Calculated properties

Compound & Space group & Case & Method & Remark & Result & observed \\
\hline
rock-salt AgBr & - & - & PBE & - & static dielectric constant κ 17 & static permittivity 12.2 (293 K) \\
delta-Pd$_{2}$Al$_{3}$ & #164 & Al-site Cd (6-fold site), 1 of 18 replaced & rSCAN & - & DOS within ~0.4 eV of E$_{F}$ 0.247 states/eV per atom & - \\
Y$_{3}$Sc$_{2}$GaN$_{6}$ & #10 & - & r2SCAN & - & volume per atom 13 A^3/atom & - \\
ScInN2 & P-6m2 & neutral In-on-Sc antisite, 32-atom cell & PBEsol & - & average displacement of first-nearest-neighbor atoms away from the defect site 0.041 Å; maximum displacement of a host atom from its unrelaxed position 0.048 Å & - \\
(111) L12 FeNi$_{3}$ surface & - & film thickness 8.1 Å & r2SCAN & - & magnetization M 1.3 Bohr magnetons per atom & - \\
(001) t-LaNbO$_{4}$ surface & - & film thickness 11.5 Å & PBEsol & - & surface energy σ 0.7 J/m^2 & - \\
stishovite (SiO2) & P42/mnm & - & LDA & - & volume per atom 8 A^3/atom & volume 7.75 Å³/atom (diffraction) \\
(001) FeSi-type RuSi surface & #198 & film thickness 9.4 Å & PBEsol & - & surface energy σ 2.4 J/m^2 & - \\
(11-20) hexagonal close-packed Y surface & - & film thickness 10.8 Å & MEAM (force field) & - & surface energy σ 1.6 J/m^2 & - \\
ordered InP$_{0.5}$Sb$_{0.5}$ & #160 & - & PBEsol & - & wavenumber of the lowest-lying optical phonon at the Brillouin zone centre (negative if imaginary) 39.75 cm-1 & - \\
TiMoGe2Si2 & C2 & (100) surface, 4.2 Å film & MACE-MPA-0 (machine-learned potential) & - & surface energy σ 1.3 J/m^2 & - \\
TiS2 & I41/amd & neutral S vacancy, 24-atom cell & PBEsol & - & average displacement of first-nearest-neighbor atoms away from the defect site 0.292 Å; maximum displacement of a host atom from its unrelaxed position 0.344 Å & - \\
TaVSb$_{2}$O$_{10}$ & #8 & - & LDA & - & volume per atom 13 A^3/atom & - \\
(100) rutile GeO$_{2}$ surface & - & film thickness 11.1 Å & HSE06@PBE & - & IP 9.8 eV & - \\
TiO$_{2}$ & #180 & - & PBE & - & volume per atom 20 A^3/atom & TiO2 (P42/mnm): volume 10.38 Å³/atom (diffraction) \\
(11-20) BaAlSi surface & #187 & film thickness 8.6 Å & PET-MAD-S 1.6 (machine-learned potential) & - & surface energy σ 0.9 J/m^2 & - \\
(10-10) ZrTa$_{2}$C$_{3}$ surface & #164 & film thickness 8.3 Å & PBEsol & - & DOS within ~0.2 eV of E$_{F}$ 0.350 states/eV per atom & - \\
Al10 Ga1 In1 N6 P6 & No. 1 & - & PBE+D3 & - & calculated E$_{gap}$ 0.0 eV & - \\
(010) In$_{2}$AlPAs$_{2}$ surface & #8 & film thickness 6.2 Å & LDA & - & mean distance to the closest neighbouring atom 2.437 Å; extent of the slab's atomic coordinates along the surface normal 4.724 Å; closest atom–atom distance 2.307 Å & - \\
Si$_{2}$N$_{2}$O & #36 & - & PBEsol & - & volume per atom 12 A^3/atom & volume 11.82 Å³/atom (diffraction) \\
(0001) LiAg$_{2}$ surface & #164 & film thickness 6.8 Å & rSCAN & - & DOS within ~0.2 eV of E$_{F}$ 0.301 states/eV per atom & - \\
NiSi & - & (001)-cut slab, roughly 8 Å in thickness, outermost Si sites occupied by Al & PBE & - & DOS within ~0.2 eV of E$_{F}$ 0.413 states/eV per atom & - \\
ordered Ga$_{0.2}$Al$_{0.8}$As$_{0.8}$P$_{0.2}$ & #82 & - & SevenNet-l3i5+D3(BJ) (machine-learned potential) & - & c$_{44}$ 43.25 GPa; highest zone-center phonon frequency of the computed cell 419.1 cm-1; energy of mixing ΔE$_{mix}$ (reference states: GaAl$_{4}$As$_{5}$ and GaAl$_{4}$P$_{5}$, both in space group I-4) -4.724 meV per atom; Poisson's ratio from the Hill-averaged bulk and shear moduli 0.322; Vickers hardness (empirical model) 4.714 GPa; aggregate compressional wave velocity V$_{P}$ 5.593 km/s & - \\
(110) MoSi2-type Hf$_{2}$Cu surface & - & film thickness 6.6 Å & LDA & - & DOS within ~0.2 eV of E$_{F}$ 1.280 states/eV per atom & - \\
zinc-blende MgSe & #216 & Se-site I, 12.5% I-doped & PBE & doubtful & M$_{tot}$ per cell 0.000 Bohr magnetons; largest on-site spin moment 0.000 Bohr magnetons & - \\
ordered Ge$_{1.5}$Si$_{1.5}$N$_{4}$ & #166 & neutral Li at an interstitial site, 28-atom supercell, referenced to the pure elements & PET-OMat-S (machine-learned potential) & - & defect formation enthalpy ΔH$_{f}$ 1.7 eV & - \\
Ga$_{3}$As$_{2}$Sb & #156 & Sb-site Ge (site 2 of 2), 1 of 6 replaced & PET-MAD-S 1.6 (machine-learned potential) & - & substitution energy 0.4 eV & - \\
BaFe2PAs & I4mm & - & WC & - & calculated E$_{gap}$ 0.0 eV & - \\
(010) ordered Ge$_{0.5}$Si$_{0.5}$O$_{2}$ surface & #65 & film thickness 12.2 Å & HSE03 & - & calculated E$_{g}$ (direct) 3.935 eV & - \\
(110) AgTaS$_{3}$ surface & #63 & film thickness 9.7 Å & PBEsol & - & IP 5.4 eV & - \\
Rb$_{2}$CdI$_{3}$Cl & #71 & - & PBEsol & - & electron band mass 0.43 m0 & - \\
Ta$_{3}$Mo$_{5}$ & #229 & - & LDA & - & bulk modulus 265 GPa & - \\